{"compound": "tetragonal ZrO2", "system": "[001] axis strained uniaxially by -2.4%", "method": "rigid-ion Morse (force field)", "remark": "doubtful: this method may have relaxed the cell to another structure than the given one; without LO-TO splitting", "highest optical phonon frequency at Γ [1/cm]": 783, "observed": "unstrained ZrO2 (tetragonal, P42/nmc): highest zone-centre phonon 648 cm⁻¹ (powder, Raman spectroscopy)"}
{"compound": "ordered Si0.5Ge0.25Sn0.25", "space_group": "P3m1", "system": "biaxial ε_∥ = +2%, (0001) plane", "method": "PW91", "remark": "without LO-TO splitting", "highest optical phonon frequency at Γ [1/cm]": 359}
{"compound": "BN", "space_group": "P-6m2", "system": "+1% [11-20] uniaxial strain, lateral dimensions fixed", "method": "DFT-LDA", "remark": "without LO-TO splitting", "highest optical phonon frequency at Γ [1/cm]": 1400, "observed": "unstrained BN (hexagonal, AA' stacking, P63/mmc): highest zone-centre phonon 1366 cm⁻¹ (Raman spectroscopy)"}
{"compound": "Sc2O3", "space_group": "R-3c", "system": "[1-100] axis strained uniaxially by -1%", "method": "r2SCAN meta-GGA", "remark": "without LO-TO splitting", "highest optical phonon frequency at Γ [1/cm]": 653, "observed": "unstrained Sc2O3 (Ia-3): highest zone-centre phonon 669 cm⁻¹ (powder, Raman)"}
{"compound": "In2PAs", "space_group": "Pm", "method": "DFT (PBEsol)", "remark": "without LO-TO splitting", "highest optical phonon frequency at Γ [1/cm]": 317}
{"compound": "La2O2Se", "space_group": "P-3m1", "method": "PET-OMat-S (machine-learned potential)", "remark": "without LO-TO splitting", "highest optical phonon frequency at Γ [1/cm]": 376}
{"compound": "ZnCu2SiO4", "space_group": "P-3m1", "method": "SevenNet-l3i5 (machine-learned potential)", "remark": "without LO-TO splitting", "highest optical phonon frequency at Γ [1/cm]": 743}
{"compound": "Bi3As5", "space_group": "R3m", "method": "DFT (PBEsol)", "remark": "without LO-TO splitting", "highest optical phonon frequency at Γ [1/cm]": 208}